Experiment gives MgB2 (P6/mmm) a volume of 9.68 Å³/atom (diffraction). Within r²SCAN+rVV10, AlB2-type MgB2 (P6/mmm) is found to have a volume of 9.5 A^3/atom.
Ba1 Ge1 O6 Te1 (P312) was studied in DFT-HSE06, where its volume equals 14.6 A^3/atom.
Experimentally, InVO4 (Cmcm) has a volume of 13.53 Å³/atom (diffraction). wolframite-type InVO4 (P2/c) was studied in DFT-r2SCAN, where its volume equals 11.0 A^3/atom.
Measurements on Rh2CuSn (Fm-3m) find a volume of 14.51 Å³/atom (diffraction). Within DFT-r2SCAN, Heusler Rh2CuSn (Fm-3m) is found to have a volume of 14.6 A^3/atom.
Within DFT-r2SCAN, Mo3 Rb1 Se3 (P63/m) is found to have a volume of 24.7 A^3/atom.
Within r²SCANh, Ge15 O48 Sn1 Sr16 (Fm-3m) is found to have a volume of 11.0 A^3/atom.
Cu1 Dy1 In1 (F-43m) was studied in DFT-r2SCAN, where its volume equals 22.7 A^3/atom.
Mo6 S4 Se4 Sm1 (P1) was studied in DFT-r2SCAN, where its volume equals 20.3 A^3/atom.
Within r²SCAN+rVV10, Sr2GaNbO6 (I4/m) is found to have a volume of 12.2 A^3/atom.
When CaMoO4 (I41/a) is measured, the volume is 12.99 Å³/atom (298 K, diffraction). Within DFT-HSE06, scheelite-type CaMoO4 (I41/a) is found to have a volume of 13.1 A^3/atom.
Au1 Pd1 (I41/amd) was studied in DFT-r2SCAN, where its volume equals 16.2 A^3/atom.
Within DFT-HSE06, Cr1 Nb4 O32 P8 Rb3 (P1) is found to have a volume of 16.1 A^3/atom.